Computed values

BaNb2O6 in Pmma, #51 by MACE-MPA-0 (machine-learned potential) => V/N 14.7 Å3/atom [expt.: BaNb2O6 (P21/c): volume 13.86 Å³/atom (diffraction)]
inverse perovskite Ca3SnO, -1.5% strain applied along the [111] axis by WC => V/N 21.6 Å3/atom [expt.: unstrained Ca3SnO (Pm-3m): volume 22.59 Å³/atom (diffraction)]
Mg6Rh2Pt in P-3m1, #164, -2% biaxial strain parallel to (0001) by r2SCAN meta-GGA => V/N 16.1 Å3/atom
Ba3Mg3In2Ga in P-62m, #189 by GGA-PBEsol => V/N 31.1 Å3/atom
HfNiSi3 in Cmmm, #65 by GGA-PBEsol => V/N 14.6 Å3/atom
Ni3Sn-type Ni3In by PET-OMat-S (machine-learned potential) => V/N 13.0 Å3/atom
IrRhGe4 in P4/mmm, #123 by GGA-PBEsol => V/N 17.0 Å3/atom
tetragonal BaYFe4O7 by GGA-PBEsol => V/N 13.4 Å3/atom
Mg2Pt9Ru in P4/mmm, #123 by PET-OMat-S (machine-learned potential) => V/N 15.4 Å3/atom
Ti5VC2 in Pm by GGA-PBEsol => V/N 13.7 Å3/atom
Cu3AgZn2Si2S8 in C2, #5 by HSE06 hybrid DFT => V/N 19.0 Å3/atom
La2Pd3CuGa4 in P-4m2, #115 by GGA-PBEsol => V/N 18.9 Å3/atom